Formula, Symmetry, System, lab value, Theory, Result
alpha-trisilicon tetranitride, -, +1.6% [0001] uniaxial strain, "unstrained Si3N4 (P31c): optical gap = 5.6 eV (powder, diffuse reflectance edge)", LDA, theoretical lowest direct band-gap energy E_dir 4.776 eV
SrZrFe₄, "F4̄3m, cubic", under 12 GPa, -, GGA-PBE, mean atomic volume 14.5 A^3/atom
anatase titanium(IV) oxide, -, initialized in the C2/c phase, -, Buckingham (force field), energy difference ΔE relative to the anatase polymorph 0.000 meV/atom
WTiRu₂O₈, "P2/m, monoclinic", -0.75% [001] uniaxial strain, -, GGA-PBEsol, "density of electronic states g(E) within roughly 0.4 eV on either side of the Fermi level 0.522 states/eV per atom; ΔE vs. the undeformed cell 0.266 meV/atom; σ (uniaxial, tension positive) -0.903 GPa"
Hf₃Ta, "Pmm2, orthorhombic", -, -, GGA-PBEsol, density of electronic states g(E) within roughly 0.2 eV on either side of the Fermi level 1.105 states/eV per atom; mean Fermi velocity ⟨vF⟩ 3.119 10⁵ m/s
ZrTeO₄F₂, "Pmmm, orthorhombic", -, -, PET-OMAD-S (machine-learned potential), Voigt–Reuss–Hill shear modulus 60.19 GPa; polycrystalline Young's modulus (Hill) 153.6 GPa
YFe₃GaBi, "P6̄m2, hexagonal", in the unit cell of YRu₃GaBi, -, GGA-PBE, density of electronic states g(E) within roughly 0.2 eV on either side of the Fermi level 0.628 states/eV per atom; maximum site-projected spin moment 2.455 μ_B
WMo₃Se₃Te₅, "Pm, monoclinic", ε_biax = -1.5% in the (001) plane, -, r2SCAN+D3(BJ), mean atomic volume 23.5 A^3/atom
InGaAlP₃, "Cm, monoclinic", -1% [010] uniaxial strain, -, GGA-PBEsol, "orientationally averaged effective hole mass (harmonic average) 0.246 m₀; ΔE vs. the undeformed cell 0.810 meV/atom; σ (uniaxial, tension positive) -1.157 GPa"
HfZr₃S₈, "P4̄3m, cubic", -, -, PBE0@PBE, theoretical lowest direct band-gap energy E_dir 2.788 eV
Ti₇NbC₄, "R3m, rhombohedral", ε_biax = +1.2% in the (101̄0) plane, -, PET-MAD-S 1.6 (machine-learned potential), ΔE vs. the undeformed cell 2.087 meV/atom; average in-plane stress (tensile positive) 2.294 GPa
Mg₂FeNbO₆, "P2₁/m, monoclinic", -, -, PBE+U, mean atomic volume 10.7 A^3/atom